Simulation summary

ScSi2 (Cmcm) was studied in GAM (remark: doubtful: it relaxed to a cell whose proportions differ from the given one's by over 8%), where its volume equals 14.0 Å³/atom. When ScSi2 (P6/mmm) is measured, the volume is 14.97 Å³/atom (diffraction).
Within PET-MAD-S 1.6 (machine-learned potential), CdPo (cadmium polonide) (#216) is found to have a volume of 38.0 Å³/atom. Experiment gives CdPo (F-43m) a volume of 37.01 Å³/atom (diffraction).
Within DFT-PBEsol, MnFe₂PdCo₂ (#99) is found to have a volume of 12.0 Å³/atom.
Within DFT-PBEsol, In₆AsN₅ (#157) is found to have a volume of 17.1 Å³/atom.
Within Stillinger-Weber (force field), CdHg2Zn2Se5 (R3m) (R3m order with 12% unlike pairs) is found to have a volume of 25.7 Å³/atom.
Rb₂AgCrI₆ (#164) (alternating spin-up and spin-down (0001) planes) was studied in DFT-PBEsol, where its volume equals 37.9 Å³/atom.
Pt₅NiPdSi₂ (#119) (+0.5% (001) biaxial strain) was studied in PET-MAD-S 1.6 (machine-learned potential), where its volume equals 16.0 Å³/atom.
Within SevenNet-l3i5+D3(BJ) (machine-learned potential), CO₂ (carbon dioxide) (#136) (under 0.5 GPa) is found to have a volume of 13.6 Å³/atom. As measured, CO2 (Pa-3) at ambient pressure has a volume of 14.82 Å³/atom (150 K, diffraction).
Within DFT (r2SCAN), Zr5GaCd2 (I4/mcm) is found to have a volume of 21.5 Å³/atom.
Within BEEF-vdW, AuNiSn₄ (#119) is found to have a volume of 24.0 Å³/atom.
Within MACE-MPA-0 (machine-learned potential), TaRuFeIn (F-43m) is found to have a volume of 15.5 Å³/atom.
La₂NiIn₄Ge₂ (#139) was studied in DFT (r2SCAN), where its volume equals 23.8 Å³/atom.
Within DFT (r2SCAN), In₄B₃As₇ (#160) is found to have a volume of 22.0 Å³/atom.
C₂H₉N₅O₇ (#2) was studied in rVV10, where its volume equals 8.4 Å³/atom. In experiments on it, the volume is 8.56 Å³/atom (173 K, diffraction).
GaAl₅N₅Sb (#156) was studied in r²SCAN+rVV10, where its volume equals 13.1 Å³/atom.
C₂HgN₂Se₂ (#12) was studied in rev-vdW-DF2, where its volume equals 21.8 Å³/atom.